Computed values

Compound; Space group; Case; Functional; Remark; Cell volume per atom [A^3/atom]; measured
AuMn; Pm-3m; -0.5% uniaxial strain along [001]; DFT-PBE; -; 16.4; -
Cs2PbSnF6; P4/mmm; -; DFT-PBEsol; -; 21.6; -
AlInPAs; R3m; -1% biaxial strain in the (10-10) plane; GFN1-xTB (tight binding); -; 23.2; -
AgInO; P4/mmm; -; DFT-r2SCAN; -; 17.4; -
CrKF4; Fd-3m; -; PBE+U; -; 13.3; -
Zr2Hf3N5; Immm; -2% biaxial strain in the (100) plane; DFT-PBE; -; 11.5; -
Al2YLaO6; I-42m; +1.6% uniaxial strain along [100]; DFT-PBEsol; -; 10.5; -
AlScBiLaO6; P4_2/m; -; MACE-MPA-0 (machine-learned potential); -; 12.2; -
Ni3Pt3Fe2; P4mm; -; EAM (force field); -; 12.2; -
HgPd3; Pm-3m; -; DFT-PBEsol; -; 15.7; -
1T-tin(IV) sulfide; -; +0.8% biaxial strain in the (0001) plane; BLYP+D3(BJ); doubtful: it relaxed to a cell whose proportions differ from the given one's by over 8%; 22.6; -
V2Ti3N5; Immm; -; DFT-r2SCAN; -; 9.2; -
hexagonal close-packed nickel; -; -0.8% biaxial strain in the (11-20) plane; ADP (force field); -; 10.8; unstrained Ni (Fm-3m): volume = 10.94 Å³/atom (diffraction)
Ti4C3; R-3m; +1.5% biaxial strain in the (10-10) plane; GFN1-xTB (tight binding); doubtful: it relaxed to a cell whose proportions differ from the given one's by over 8%; 12.5; -
NaFe4Sb12; Im-3; -; DFT-PBE; -; 22.9; -
α-cadmium indium selenide; -; -; CHGNet 0.3.0 (machine-learned potential); -; 31.5; -
CoFe3; P4/mmm; -; DFT-PBEsol; -; 11.0; -
In3Ag5Sb4; Pmm2; -1.6% biaxial strain in the (001) plane; MACE-MPA-0 (machine-learned potential); -; 24.2; -
NbRuRhCo; Pmmm; +1.5% biaxial strain in the (001) plane; PET-OMat-S (machine-learned potential); -; 14.2; -
Ge2Sb2Se2Te3; Cm; -; DFT-PBE; -; 30.8; -
FePd (iron palladium); R-3m; -; MEAM (force field); -; 13.7; -
VTiO4; I-4m2; -; DFT-PBEsol; -; 10.9; -
Ge13Si3; Cm; -; PET-OMAD-S (machine-learned potential); -; 22.2; -
Y4Sb2Se3; P-43m; -; DFT-PBEsol; -; 34.8; -